GW (G₀W₀@r2SCAN) gives Bi4CoRh3S4 (R3, no. 146) a calculated band gap of 0.87 eV. When unstrained Ru (P63/mmc) is measured, the band gap is 0 eV (a metal, no gap). SCAN gives hcp Ru (+1.6% biaxial strain in the (0001) plane) a calculated band gap of 0.00 eV. HSE06+D3(BJ) gives Ce2Cl2Ge (P-3m1, no. 164) (at 4 GPa) (remark: doubtful) a calculated band gap of 0.45 eV. HSE predicts that MgO6Sr2U (Fm-3m, no. 225) has a calculated band gap of 4.16 eV. DD-RSH-CAM predicts that ordered Mg2Sn0.5Si0.5O4 (P3m1, no. 156) has a calculated band gap of 6.85 eV. r²SCAN predicts that AlCdGaPd5 (I4mm, no. 107) has a calculated band gap of 0.00 eV. HSE12 gives Co3PdPt2 (P3m1, no. 156) a calculated band gap of 0.00 eV. HSE gives Fe2Sb3 (R-3c, no. 167) (+0.75% biaxial strain in the (0001) plane) a calculated band gap of 0.00 eV. GGA-PBEsol gives Al7Ti3 (C2/m, no. 12) (-2.4% biaxial strain in the (001) plane) a calculated band gap of 0.00 eV. GGA-PBEsol predicts that Mo4W3 (Fmm2, no. 42) (at 2 GPa) has a calculated band gap of 0.00 eV. PBEsol+U predicts that Ga2O4Zn spinel (-0.8% uniaxial strain along [001]) has a calculated band gap of 2.68 eV. r2SCAN+rVV10 gives Br2Pb2Se (R-3m, no. 166) (-3.6% uniaxial strain along [1-100]) a calculated band gap of 1.71 eV.